formula & space group & system & theory & result & measured \\
\hline
Ti$_{3}$ZnAl$_{2}$ & Cmmm, #65 & - & PET-OMAD-S (machine-learned potential) & enthalpy of formation -0.3 eV/atom & - \\
ordered W$_{0.5}$Mo$_{0.5}$Se$_{2}$ & Cm, #8 & at 6 GPa & optB88-vdW & lowest zone-centre optic mode frequency (negative when imaginary) 101.1 cm⁻¹ & - \\
InSb & P4$_{2}$/mnm, #136 & - & PBEsol & G$_{H}$ 13.59 GPa; Hill Young's modulus E$_{H}$ 36.54 GPa; elastic stiffness c11 49.59 GPa; elastic stiffness c12 35.08 GPa; elastic stiffness c13 27.63 GPa; elastic stiffness c33 74.73 GPa & InSb (F-43m): shear modulus = 22.1 GPa (isotropic average of measured elastic constants); InSb (zincblende, F-43m): Young's modulus = 61.9 GPa (isotropic polycrystal average) \\
ScNi$_{5}$Al$_{4}$ & P4/mmm, #123 & - & optB88-vdW & calculated band gap 0.0 eV & - \\